Calculated properties

Crystal  Space group  Method  Result  experiment
YBiO3  R3c, No. 161  HSE06 with spin-orbit coupling  fraction of the CBM spin texture along a single axis (HSE06) 97 %; conduction-band-edge spin splitting calculated with HSE06 554 meV; HSE06+SOC band gap 3.49 eV; VB-edge spin splitting Δ_v from HSE06 13 meV; HSE06 linear spin-splitting constant α_CBM 1.45 eV Å; overall uniaxial spin fraction at the conduction band minimum in HSE06 97 %  YBiO3 (defective fluorite-type cubic, Fm-3m): smallest direct gap 3.6 eV (film, spectroscopic ellipsometry and optical transmission)
Ga5As3Te3  Pmm2, No. 25  HSE06 with spin-orbit coupling  fraction of the CBM spin texture along a single axis (HSE06) 93 %; conduction-band-edge spin splitting calculated with HSE06 35 meV; HSE06+SOC band gap 0.23 eV; single-axis spin fraction at the valence band edge in HSE06 88 %; VB-edge spin splitting Δ_v from HSE06 55 meV; linear spin-splitting coefficient at the valence band maximum (HSE06) 1.73 eV Å  -
Zn3WN4  Pmn2_1, No. 31  HSE06 with spin-orbit coupling  fraction of the CBM spin texture along a single axis (HSE06) 84 %; conduction-band-edge spin splitting calculated with HSE06 0.000 meV; HSE06+SOC band gap 3.87 eV; VB-edge spin splitting Δ_v from HSE06 0.000 meV; linear spin-splitting coefficient at the valence band maximum (HSE06) 0.04 eV Å; HSE06 linear spin-splitting constant α_CBM 0.07 eV Å  band gap 4.0 eV (powder, diffuse reflectance)